Calculated properties

Q: What does MACE-MPA-0 (machine-learned potential) give for a sheet of CdSnCl6 (remark: without LO-TO splitting)?
A: The highest phonon wavenumber at q = 0 (without LO–TO splitting) is 291 cm⁻¹.

Q: What does rVV10 give for CdCl4Ni in #12 (+2.4% [010] uniaxial strain, lateral dimensions fixed) (remark: without LO-TO splitting)?
A: The highest phonon wavenumber at q = 0 (without LO–TO splitting) is 236 cm⁻¹.

Q: What does PBEsol give for Al5GaP6 in #25 (fixed GaAl5As6 cell) (remark: without LO-TO splitting)?
A: The highest phonon wavenumber at q = 0 (without LO–TO splitting) is 400 cm⁻¹.

Task: estimate the MACE-MPA-0+D3(BJ) (machine-learned potential) result for delafossite AgTaN2 in R-3m (remark: without LO-TO splitting).
Answer: highest phonon wavenumber at q = 0 (without LO–TO splitting) 646 cm⁻¹

Q: What does GFN1-xTB (tight binding) give for wurtzite GaAs in P63mc (+0.75% biaxial strain in the (0001) plane) (remark: without LO-TO splitting)?
A: The highest phonon wavenumber at q = 0 (without LO–TO splitting) is 210 cm⁻¹.
In the lab, GaAs (P63mc) shows a highest zone-centre phonon of 267 cm⁻¹ (nanostructure, Raman scattering at room temperature).

Task: estimate the LDA result for defect chalcopyrite In2Te4Zn (remark: without LO-TO splitting).
Answer: highest phonon wavenumber at q = 0 (without LO–TO splitting) 192 cm⁻¹
When it is measured, the highest zone-centre phonon is 171 cm⁻¹ (far-infrared reflectivity).

Task: estimate the LDA result for K4PCl in R-3m (remark: doubtful: it relaxed to a cell whose proportions differ from the given one's by over 8%; without LO-TO splitting).
Answer: highest phonon wavenumber at q = 0 (without LO–TO splitting) 239 cm⁻¹

Task: estimate the PET-OMAD-S (machine-learned potential) result for a nanosheet of ordered Sn0.5Ge0.5Se (biaxially strained in plane by +2%) (remark: without LO-TO splitting).
Answer: highest phonon wavenumber at q = 0 (without LO–TO splitting) 220 cm⁻¹

Q: What does PET-OMat-S (machine-learned potential) give for tetrataenite (FeNi) (ε_biax = +1% in the (001) plane) (remark: without LO-TO splitting)?
A: The highest phonon wavenumber at q = 0 (without LO–TO splitting) is 280 cm⁻¹.

Q: What does Stillinger-Weber (force field) give for ordered Cd0.5Hg0.5Te in #156 (ε_biax = -1% in the (0001) plane) (remark: without LO-TO splitting)?
A: The highest phonon wavenumber at q = 0 (without LO–TO splitting) is 200 cm⁻¹.

Task: estimate the r2SCAN result for AgCoAl in I4mm (remark: without LO-TO splitting).
Answer: highest phonon wavenumber at q = 0 (without LO–TO splitting) 317 cm⁻¹

Q: What does rev-vdW-DF2 give for Al2PSb in P-4m2 (+1.2% uniaxial strain along [100]) (remark: without LO-TO splitting)?
A: The highest phonon wavenumber at q = 0 (without LO–TO splitting) is 372 cm⁻¹.